Computed values

When GaIn3As2BiSb (Cm, monoclinic) is calculated with mTASK, the computed band gap is 0.0 eV. When CuGaSeTe (I-42d) is measured, the band gap is 1.4 eV (film, optical transmittance and reflectance). When CuGaSeTe (I212121, orthorhombic) (ε_biax = +0.8% in the (100) plane) is calculated with r2SCAN meta-GGA, the computed band gap is 0.5 eV. We ran r2SCAN meta-GGA on MgZnSn2As4 (Pc) (on the lattice of MgZnGe2As4) and found that its computed band gap is 1.1 eV. We ran HSE06 hybrid DFT on Y2TiNiCu2Al3 (Amm2, orthorhombic) and found that its computed band gap is 0.0 eV. We ran HSE06 hybrid DFT on LaYO3 (R-3) and found that its computed band gap is 5.5 eV. When LiRuF6 (P312) (+3% biaxial strain in the (11-20) plane, other dimensions held) is calculated with HSE06 hybrid DFT, the computed band gap is 3.6 eV. We ran PBEsol+DMFT on CaLaRu2Sn2 (P4mm, tetragonal) and found that its computed band gap is 0.0 eV. When Zr10AgAu (C2/m) is calculated with HSE06 hybrid DFT, the computed band gap is 0.0 eV.